First-principles data

C40 VSi2 by DFT (PBE) => enthalpy of formation -0.5 eV atom⁻¹ [measured: formation enthalpy -125.6 kJ/mol (hexagonal)]
HfTi2S6 (P-31m) by r2SCAN+D4 => total magnetic moment per atom 0.0 μ_B/atom
Cs2AgTeBr6 (I4/mmm, No. 139) by r2SCAN+rVV10 => total magnetic moment per atom 0.0 μ_B/atom
LuOsB2 (Pnma, No. 62) by r2SCAN meta-GGA => cell volume per atom 12 Å3/atom
CsTaF6 (R-3, No. 148) by HSE06 hybrid DFT => calculated E_g (direct) 8.71 eV
V2OBr2 (I4/mmm, No. 139) by r2SCAN+U+rVV10 => D_calc 4.61 g/cc, ΔE vs. competing phases 202 meV per atom
KTlCl2 (P4/mmm) by r2SCAN+rVV10 => cell volume per atom 31 Å3/atom
BaCdAu2(CN)6 (C2/m, No. 12) by r2SCAN meta-GGA => enthalpy of formation 0.1 eV atom⁻¹
KAsO2 (Pbcm) by r2SCAN+rVV10 => cell volume per atom 17 Å3/atom [measured: volume 18.03 Å³/atom (diffraction)]
LiLu2NbO6 (R3, No. 146) by HSE06 hybrid DFT => calculated E_g (direct) 5.65 eV, D_calc 7.05 g/cc
Li6Ge2O7 (P-1) by r2SCAN meta-GGA => enthalpy of formation -2.1 eV atom⁻¹
Cd3Sc2Si3O12 (Ia-3d, No. 230) by r2SCAN meta-GGA => D_calc 5.14 g/cc, ΔE vs. competing phases -6 meV per atom, energy of cohesion 5.70 eV atom⁻¹
CaNi5As3 (Cmcm) by r2SCAN meta-GGA => cell volume per atom 14 Å3/atom
Li4TlI5 (I4/m, No. 87) by HSE06 hybrid DFT => calculated E_g (direct) 3.51 eV
Ca4YAs3 (I4/mcm) by DFT (PBE) => cell volume per atom 27 Å3/atom
β-K2AgF4 by r2SCAN meta-GGA => enthalpy of formation -2.3 eV atom⁻¹
KH3PO4Cl (P21) by r2SCAN+rVV10 => cell volume per atom 14 Å3/atom
Y2FeGe6 (Amm2, No. 38) by r2SCAN meta-GGA => D_calc 6.30 g/cc, ΔE vs. competing phases 83 meV per atom, energy of cohesion 4.41 eV atom⁻¹, DOS at the Fermi level 0.35 per eV per atom
LaPt2Si2 (P4/nmm, No. 129) by r2SCAN meta-GGA => D_calc 10.62 g/cc, ΔE vs. competing phases -88 meV per atom, energy of cohesion 6.11 eV atom⁻¹, DOS at the Fermi level 0.49 per eV per atom
Si2H5O(OH) (P2_1, No. 4) by r2SCAN+D4 => total magnetic moment per atom 0.0 μ_B/atom
BaMg2In2N4 (P-3m1, No. 164) by r2SCAN meta-GGA => total magnetic moment per atom 0.0 μ_B/atom
La4MgZnSi4 (P4/m, No. 83) by r2SCAN+rVV10 => cell volume per atom 25 Å3/atom
PaO2Cl (P2_1/c, No. 14) by r2SCAN meta-GGA => cell volume per atom 19 Å3/atom
Hf2OsRhP2 (P2_1/m, No. 11), wavelength: 633, thickness: 10 by r2SCAN meta-GGA => C*_ab 1, total solar absorptance of a smooth, flat surface 50 %, visible light transmittance of a 10 nm thick film 20 %, width of the spectral range with hyperbolic behavior 0.00 eV